| Crystal | Symmetry | Case | experiment | Theory | Remark | Result |
|---|---|---|---|---|---|---|
| tetragonal SrTiPt2Ga | #119 | (001) plane strained biaxially by -1.5% | - | PET-OMAD-S (machine-learned potential) | - | total energy per atom referenced to zero strain 3.195 meV per atom; average in-plane stress (σxx + σyy)/2 (tensile > 0) -1.754 GPa |
| tetragonal Cd4RhCu | #97 | - | - | PBEsol | - | stiffness matrix element C33 90.87 GPa; stiffness matrix element C44 36.79 GPa; ν (Hill average) 0.312 |
| orthorhombic ordered Ga0.5Al0.5Sb | #25 | - | - | PBEsol | doubtful | lattice thermal conductivity at room temperature, averaged over x, y and z 28.13 W/(m K); orientation-averaged phonon thermal conductivity at room temperature for isotopically pure material 28.63 W/(m K) |
| rhombohedral NaRb2TlBr6 | #148 | - | - | r2SCAN+rVV10 | - | CBM effective mass 0.51 m_e |
| monoclinic ordered HfSnSe1.5S2.5 | #8 | - | - | HSE06+D3(BJ) | - | mixing enthalpy with respect to P3m1 HfSnS4 and P3m1 HfSnSe4 -4.658 meV per atom |
| tetragonal ordered Hf0.75Ti0.25C | #123 | - | - | PET-MAD-S 1.6 (machine-learned potential) | - | Voigt–Reuss–Hill shear modulus 176.6 GPa; E_VRH 418.0 GPa; stiffness matrix element C11 452.1 GPa; stiffness matrix element C12 123.7 GPa; stiffness matrix element C13 85.97 GPa; stiffness matrix element C33 487.4 GPa |
| K2ThAu2Te4 | C2/m | - | - | r2SCAN | - | CBM effective mass 0.44 m_e |
| tetragonal ordered Mg1.5Zn0.5In | #123 | - | - | rMS-RPBEl | - | volume per atom 21.7 Å³ per atom |
| kutnohorite CaMnC2O6 | - | - | - | PBEsol+DMFT | - | calculated Eg 4.93 eV |
| rhombohedral HfTiOS | #160 | - | - | vdW-DF3-opt1 | - | volume per atom 13.0 Å³ per atom |
| rhombohedral Pd2NiGe4 | #166 | - | - | r2SCAN | - | calculated density 8.130 g/cm^3; mean NN distance 2.487 Å; cell parameter a 3.859 Å; length of lattice vector c 26.71 Å; Ge-site bond distance averaged over the first neighbor shell 2.592 Å |
| trigonal YScAlN3 | #156 | +2% axial strain in the [0001] direction | - | PBEsol | - | cell parameter a 3.169 Å; length of lattice vector c 7.858 Å; calculated density 4.930 g/cm^3; mean NN distance 2.219 Å; shortest center-to-vertex distance in the N coordination polyhedron 2.148 Å; longest N–neighbour distance in the first coordination sphere 2.353 Å |
| rhombohedral SnGeBi2S5 | #160 | - | - | rVV10 | - | Voigt–Reuss–Hill shear modulus 14.36 GPa; E_VRH 37.93 GPa; stiffness matrix element C11 69.49 GPa; stiffness matrix element C12 31.83 GPa; stiffness matrix element C13 23.53 GPa; stiffness matrix element C33 38.62 GPa |
| hexagonal ScCd2 | #191 | fixed ScZn2 cell | - | PET-MAD-S 1.6 (machine-learned potential) | - | lowest ω_opt(Γ) (< 0 if imaginary) 40.03 cm^-1 |
| tetragonal ordered HgGe0.5Si0.5As2 | #82 | +2% axial strain in the [001] direction | - | SOGGA | - | lowest ω_opt(Γ) (< 0 if imaginary) 23.84 cm^-1 |
| trigonal Be3SnS2Te2 | #156 | at p = 6 GPa | - | PBEsol | - | volume per atom 18.4 Å³ per atom |
| trigonal Si3C | #164 | +2% axial strain in the [11-20] direction | - | HSE12s | - | DOS within ~0.2 eV of EF 0.113 states/eV per atom; total energy per atom referenced to zero strain 3.065 meV per atom; uniaxial tensile stress (negative in compression) 3.553 GPa |
| tetragonal NaTaN2 | #122 | - | - | PBEsol | - | E_form -0.95 eV/atom |
| orthorhombic Cu2VTe2S2 | #35 | - | - | HSE06+D3(BJ) | - | volume per atom 22.0 Å³ per atom |
| tetragonal TiAlSe | #129 | - | - | optB88-vdW | - | volume per atom 17.7 Å³ per atom |
| tetragonal ScLi2Sb | #123 | - | - | PET-OMAD-S (machine-learned potential) | - | bulk elastic modulus 43 GPa |
| cubic LiYAuAl | #216 | - | - | PET-OMat-S (machine-learned potential) | - | Voigt–Reuss–Hill shear modulus 38.58 GPa; E_VRH 100.1 GPa; stiffness matrix element C11 123.7 GPa; stiffness matrix element C12 61.65 GPa; stiffness matrix element C44 44.62 GPa; ν (Hill average) 0.297 |
| orthorhombic Ti3SnO8 | #71 | - | - | MACE-MPA-0+D3(BJ) (machine-learned potential) | - | volume per atom 11.0 Å³ per atom |
| La2CuGe | Fm-3m | - | - | mBEEF | - | E_form -0.49 eV/atom |
| tetragonal tungsten trioxide (WO3) | #113 | (100) plane strained biaxially by -0.75% | unstrained WO3 (P21/c): volume = 13.24 Å³/atom (diffraction) | r2SCAN+rVV10 | - | volume per atom 13.4 Å³ per atom |
| As2SiO5 | Cmc21 | - | - | r2SCAN | - | E_form -1.85 eV/atom |
| cubic W3Al | #223 | - | - | rSCAN | - | DOS within ~0.2 eV of EF 0.391 states/eV per atom |
| MoAlB4 | Immm | - | - | PBEsol | - | DOS within ~0.2 eV of EF 0.304 states/eV per atom; Voigt–Reuss–Hill shear modulus 165.6 GPa; E_VRH 408.6 GPa; intraband plasma frequency ωp (isotropic average) 5.393 eV; ρ × λ (directional average) 10.24 10⁻¹⁶ Ω m²; ν (Hill average) 0.233 |
| Ti3Cu2NiGaAl2 | Amm2 | - | - | r2SCAN+rVV10 | - | DOS within ~0.2 eV of EF 0.566 states/eV per atom |
| Cd2Be2S3Se | Pmm2 | - | - | PBEsol | - | E_form -0.74 eV/atom |
| monoclinic BaHBrCl | #6 | at p = 4 GPa | - | LDA | - | calculated minimum direct band gap 4.930 eV |
| orthorhombic Zr2TiPt3GeSi2 | #44 | +2.25% shear, axes [010] and [001] | - | PBEsol | - | total energy per atom referenced to zero strain 2.331 meV per atom; shearing stress 1.825 GPa |